Calculations on MoZrSi6 (P4/mmm, #123) with r2SCAN+rVV10 yield a magnetization M of 0.06 μB per atom.

Calculations on ScBrI2 (C2/m, #12) (at 6 GPa) with HSE06+D3 yield a mean atomic volume of 29.2 Å3/atom.

With LDA, we obtain for ZrPbPtS6 (P3m1) (on the lattice of ZrSnPtS6) a computed bandgap of 0.26 eV.

Calculations on AsTeCl (P63mc, #186) with PET-MAD-S 1.6+D3(BJ) (machine-learned potential) yield a G_VRH of 18.66 GPa, a modulus of elasticity (Hill average) of 46.06 GPa, a C11 of 65.65 GPa, a C12 of 22.86 GPa, a C13 of 15.02 GPa and a C33 of 36.60 GPa.

With PBEsol+DMFT, we obtain for Ni3Ti (Fmmm, #69) a computed bandgap of 0.00 eV.

Calculations on HfNbMo2N4 (P2/m) (on the lattice of HfZrMo2N4) with rMS-RPBEl yield a mean density of states in a window of roughly ±0.2 eV centred on EF of 0.423 states/eV per atom.

Calculations on BiInSb2O6 (Pc, #7) with PBEsol yield a mean atomic volume of 18.0 Å3/atom.

Calculations on 2H-WSe2 (P63/mmc) (+3% shear strain between [11-20] and [0001]) with r2SCAN+rVV10 yield a computed bandgap of 1.13 eV. In the lab, unstrained WSe2 (2H, P63/mmc) shows a band gap of 1.3 eV (time-resolved ARPES).

Calculations on CdCu2SiSSe3 (Cm, #8) (+0.8% uniaxial strain along [100]) with PET-MAD-S 1.6+D3(BJ) (machine-learned potential) (remark: without LO-TO splitting) yield a highest phonon wavenumber at q = 0 (without LO–TO splitting) of 451 1/cm.

With PBEsol, we obtain for InZnMo4C2 (P-6m2, #187) a min. optical phonon freq. at Γ (imag. as negative) of 71.23 1/cm, a phonon-limited in-plane resistivity ρab at room temperature of 18.90 uOhm cm, a c-axis resistivity due to electron-phonon scattering at room temperature of 139.7 uOhm cm, an electron-phonon interaction constant lambda of 0.508 and an electron mean free path λ (300 K) of 4.840 nm.

Calculations on Ti6CdLi2C3 (Cm, #8) with AM05 yield a magnetization M of 0.00 μB per atom.

Calculations on CuRhCa2N (P4/mmm, #123) with PBEsol yield an in-plane ρλ product of 35.99 10⁻¹⁶ Ω m², a (ρλ)_c of 6.794 10⁻¹⁶ Ω m², a Voigt-Reuss-Hill Poisson ratio ν_VRH of 0.273, a polycrystalline longitudinal sound velocity of 5.476 km s⁻¹, a polycrystalline transverse sound velocity of 3.060 km s⁻¹ and a θD^el of 386.6 K.

With PBEsol, we obtain for double perovskite ScBa2SbO6 (+2.25% biaxial strain in the (001) plane) a static relative permittivity of 28.8. When unstrained ScBa2SbO6 (tetragonal) is measured, the static permittivity is 24.3 (at 1 MHz).

Calculations on rock-salt ZrN (Fm-3m, #225) (+1.2% uniaxial strain along [001]) with HSEsol yield a mean atomic volume of 11.8 Å3/atom. Measurements on unstrained ZrN (Fm-3m) find a volume of 11.99 Å³/atom (diffraction).

Calculations on NbLaO4 (I41/amd, #141) with PET-OMat-S (machine-learned potential) yield a min. optical phonon freq. at Γ (imag. as negative) of 92.70 1/cm.

Calculations on L12 AlTi3 with PET-OMAD-S (machine-learned potential) yield an enthalpy of formation of -0.26 eV per atom. Experiment gives AlTi3 (ε) a formation enthalpy of -110 kJ/mol.